We ran DFT (PBE) on Ba2I2O in Cmmm (uniaxial [010] strain of +1%) and found that its lattice constant a is 6.158 Å, its lattice constant b is 15.15 Å, its lattice constant c is 3.889 Å, its density is 4.985 g/cm³, its mean distance to the nearest neighbour is 3.062 Å and its shortest distance from Ba to its first shell of neighbours is 2.627 Å.
We ran DFT (PBE) on NdNi2Si in P63/mmc and found that its lattice constant a is 5.307 Å and its lattice constant c is 15.34 Å.
When PbMnCO4 in Pnma is calculated with PBE+U, the lattice constant a is 7.148 Å, the lattice constant b is 6.468 Å and the lattice constant c is 8.776 Å.
When MnN in I-4m2 (biaxially strained by -1.5% in the (001) plane) is calculated with DFT (PBE), the lattice constant a is 2.989 Å, the lattice constant c is 4.411 Å, the density is 5.811 g/cm³, the mean distance to the nearest neighbour is 1.857 Å, the shortest distance from Mn to its first shell of neighbours is 1.857 Å and the longest distance from Mn to its first shell of neighbours is 1.857 Å.
When orthorhombic N2SiZn in Pna21 (biaxially strained by +2% in the (010) plane) is calculated with DFT (PBE), the lattice constant a is 5.389 Å, the lattice constant b is 6.232 Å, the lattice constant c is 5.174 Å, the density is 4.644 g/cm³, the mean distance to the nearest neighbour is 1.837 Å and the shortest distance from N to its first shell of neighbours is 1.757 Å. When N2SiZn (Pna21) is measured, a = 5.246, b = 6.28, c = 5.022 Å (powder XRD, on the paper's own axes).
When NiTi2 in Fd-3m (pressure: 4.5 GPa) is calculated with DFT (PBEsol) (remark: doubtful: the cell may not be fully relaxed), the lattice constant a is 11.04 Å, the density is 6.100 g/cm³, the mean distance to the nearest neighbour is 2.482 Å, the shortest distance from Ni to its first shell of neighbours is 2.422 Å, the longest distance from Ni to its first shell of neighbours is 2.837 Å and the change in volume is -2.765 %. Measurements on NiTi2 (E9_3, Fd-3m) at ambient pressure find a = 11.29 Å.
When hexagonal BaTiO3 in P63/mmc (+1% uniaxial strain along [0001]) is calculated with DFT (PBE), the lattice constant a is 5.750 Å, the lattice constant c is 14.19 Å, the density is 5.718 g/cm³, the mean distance to the nearest neighbour is 2.160 Å, the shortest distance from O to its first shell of neighbours is 1.972 Å and the longest distance from O to its first shell of neighbours is 2.012 Å. When unstrained BaTiO3 (hexagonal, P63/mmc) is measured, a = 5.735, c = 14.05 Å and the density is 5.806 g/cm³.
We ran DFT (PBEsol) on CInMn3 in Pm-3m (in the ferromagnetic phase) and found that its lattice constant a is 3.860 Å, its density is 8.421 g/cm³ and its mean distance to the nearest neighbour is 2.090 Å. In experiments on CInMn3 (Pm-3m), a = 3.997 Å (room-temperature powder XRD).
We ran DFT (PBEsol) on CdNa2O4Sn in I-4m2 (pressure: 3 GPa) and found that its lattice constant a is 4.464 Å, its lattice constant c is 9.625 Å, its density is 5.905 g/cm³ and its mean distance to the nearest neighbour is 2.151 Å.
We ran DFT (PBEsol) on BaLa2O6Zr in P21/c (uniaxial [010] strain of -2%) and found that its lattice constant a is 10.25 Å, its lattice constant b is 5.420 Å, its lattice constant c is 6.037 Å, its density is 5.965 g/cm³, its mean distance to the nearest neighbour is 2.207 Å and its shortest distance from O to its first shell of neighbours is 2.080 Å.
When S3SeSnV in P3m1 (pressure: 6 GPa) is calculated with PBE+D3(BJ), the lattice constant a is 3.359 Å, the lattice constant c is 10.92 Å, the density is 5.364 g/cm³, the mean distance to the nearest neighbour is 2.470 Å and the mean distance from the V site to its 6 nearest neighbours is 2.422 Å.
When MoS2Te2W in P3m1 (biaxially strained by +3% in the (0001) plane) is calculated with PBE+D3(BJ), the lattice constant a is 3.418 Å, the lattice constant c is 12.66 Å, the density is 7.764 g/cm³, the mean distance to the nearest neighbour is 2.540 Å, the shortest distance from Te to its first shell of neighbours is 2.726 Å and the longest distance from Te to its first shell of neighbours is 2.731 Å.